Computed values

formula	symmetry	system	functional	volume [Å³/atom]	experimental value
SiO2	I4_1/amd	ε_[100] = -2.4%, uniaxial	non-SCC DFTB (tight binding)	8.1	unstrained SiO2 (P3221): volume = 12.56 Å³/atom (diffraction)
La2ScAlO6	P4/mmm	-	r²SCAN	12.1	-
RuCo	P3m1	-	GGA-PBEsol	11.9	-
CuInO2	P3m1	-1.5% biaxial strain in the (0001) plane	GGA-PBE	14.2	unstrained CuInO2 (R-3m): volume = 13.60 Å³/atom (diffraction)
Ge3SnZr2O9	Cmmm	at 12 GPa	GGA-PBEsol	12.6	-
PdAgCu2	P4/mmm	(001) biaxial strain, ε = -1.5%	SevenNet-0 (machine-learned potential)	14.2	-
ScInAlGaN4	P2/m	-	GGA-PBEsol	10.4	-
VNbSiN	R3m	at a pressure of 1.5 GPa	GGA-PBEsol	12.3	-
TiWNi2	P4/mmm	-	PET-OMat-S (machine-learned potential)	13.3	-
Ti12Zn2TlSn	P-6m2	-	MACE-MPA-0 (machine-learned potential)	17.3	-
InBSbAs	P3m1	-	PET-OMat-S (machine-learned potential)	21.9	-
cubic Laves phase CaPd2	-	-	r²SCAN	18.9	-